{"formula": "NbTi3Se8", "sg": "P-4m2", "case": "at 1 GPa", "xc": "DFT (r2SCAN)", "net spin moment [μB/atom]": 0.08}
{"formula": "copper manganese oxide (CuMnO2)", "sg": "P-1", "case": "uniaxially strained by +3% along [001]", "xc": "DFT-PBE", "net spin moment [μB/atom]": 0.00}
{"formula": "manganese cobalt gallium germanide (Mn3Co3GaGe)", "sg": "P4mm", "xc": "DFT-PBE", "net spin moment [μB/atom]": 1.20}
{"formula": "Mn2FeNi", "sg": "P4/mmm", "case": "-2.25% uniaxial strain along [110]", "xc": "DFT-PBE", "net spin moment [μB/atom]": 1.90}
{"formula": "strontium titanium iron oxide (Sr2TiFeO6)", "sg": "Fm-3m", "xc": "AM05", "net spin moment [μB/atom]": 0.20}
{"formula": "MnFe2Ga", "sg": "I4/mmm", "case": "+1.5% biaxial strain in the (001) plane", "xc": "WC", "net spin moment [μB/atom]": 0.00}
{"formula": "strontium magnesium rhenium oxide (Sr2MgReO6)", "sg": "Fm-3m", "case": "applied [001]–[110] shear of +6.75%", "xc": "DFT-PBEsol", "net spin moment [μB/atom]": 0.09}
{"formula": "sodium cobalt vanadium oxide (Na2CoV3O8)", "sg": "R3c", "xc": "PBE+U", "net spin moment [μB/atom]": 0.00}
{"formula": "B1 F1 Mn2 O3", "sg": "Pnma", "xc": "PBE+U", "net spin moment [μB/atom]": 0.00}
{"formula": "As1 Mn2 O6 Sb1", "sg": "R3m", "case": "(0001) plane strained biaxially by +1.5%", "xc": "DFT-PBEsol", "net spin moment [μB/atom]": 0.80}
{"formula": "YPbCo3O7", "sg": "Cm", "xc": "PBE+U", "net spin moment [μB/atom]": 0.00}
{"formula": "tungsten molybdenum rhenium sulfide (WMo2ReS8)", "sg": "P3m1", "case": "(0001) plane strained biaxially by +0.5%", "xc": "DFT-PBE", "net spin moment [μB/atom]": 0.03}
{"formula": "CoCuPt intermetallic", "sg": "P63/mmc", "xc": "PW91", "net spin moment [μB/atom]": 0.70}
{"formula": "RuRhCo6 intermetallic", "sg": "Pmm2", "case": "applied [010]–[001] shear of +5.4%", "xc": "DFT (r2SCAN)", "net spin moment [μB/atom]": 1.43}
{"formula": "MnCoAl2 intermetallic", "sg": "P4/mmm", "case": "(110) plane strained biaxially by +2.4%, remaining dimensions unchanged", "xc": "optB88-vdW", "net spin moment [μB/atom]": 0.37}
{"formula": "Gd2AuSn4 intermetallic", "sg": "P-4m2", "case": "in the Gd2AuBi4 lattice", "xc": "DFT-PBEsol", "net spin moment [μB/atom]": 2.01}
{"formula": "lithium cobalt(II) phosphate", "sg": "Pnma", "xc": "DFT (r2SCAN)", "net spin moment [μB/atom]": 0.00, "measured": "saturation moment per atom 0.5143 μB (olivine, orthorhombic, along b, pulsed-field magnetization)"}
{"formula": "cubic perovskite barium ruthenium trioxide", "xc": "DFT-PBEsol", "net spin moment [μB/atom]": 0.22, "measured": "saturation moment per atom 0.16 μB (3C cubic perovskite)"}
{"formula": "RuCo5 intermetallic", "sg": "C2/m", "case": "(100) plane strained biaxially by -3%, remaining dimensions unchanged", "xc": "DFT-PBEsol", "net spin moment [μB/atom]": 1.02}
{"formula": "vanadium(IV) oxide", "sg": "I4/m", "xc": "DFT (r2SCAN)", "net spin moment [μB/atom]": 0.33}
{"formula": "Mo1 Se1 Te3 V1", "case": "two-dimensional (2D) nanosheet", "xc": "DFT (LDA)", "net spin moment [μB/atom]": 0.00}
{"formula": "Mg2LaNi9", "sg": "R-3m", "xc": "DFT-PBE", "remark": "doubtful", "net spin moment [μB/atom]": 0.00}
{"formula": "chromium manganese silicide (Cr3MnSi4)", "sg": "R3", "xc": "LAK", "net spin moment [μB/atom]": 0.79}
{"formula": "Br1 Mn2 P1", "sg": "P3m1", "xc": "DFT (LDA)", "net spin moment [μB/atom]": 0.05}
{"formula": "manganese diselenide", "sg": "Fd-3m", "xc": "DFT (r2SCAN)", "net spin moment [μB/atom]": 1.00, "measured": "MnSe2 (P-3m1): saturation moment per atom 1.3 μB (monolayer, film, approximate, MBE-grown on GaSe-seeded GaAs)"}
{"formula": "lanthanum aluminum iron oxide (La4Al3FeO12)", "sg": "Im-3m", "case": "(001) plane strained biaxially by +2.4%, remaining dimensions unchanged", "xc": "DFT-PBE", "net spin moment [μB/atom]": 0.25}
{"formula": "K4MoCO6", "sg": "C2", "xc": "B3LYP", "net spin moment [μB/atom]": 0.17}
{"formula": "CuNi intermetallic", "sg": "P4/mmm", "xc": "DFT (r2SCAN)", "net spin moment [μB/atom]": 0.31}
{"formula": "H1 I1 V1", "sg": "P63/mmc", "case": "P = 6 GPa", "xc": "AM05", "net spin moment [μB/atom]": 1.00}
{"formula": "AlRhCo2", "sg": "R-3m", "case": "on the lattice of IrRhCo2", "xc": "DFT-PBE", "net spin moment [μB/atom]": 0.70}
{"formula": "lithium vanadium oxide (Li8VO6)", "sg": "R-3", "case": "(0001) plane strained biaxially by +2%, remaining dimensions unchanged", "xc": "SCAN", "net spin moment [μB/atom]": 0.07}
{"formula": "TaNbRu5Co intermetallic", "sg": "Pmm2", "xc": "DFT (r2SCAN)", "net spin moment [μB/atom]": 0.12}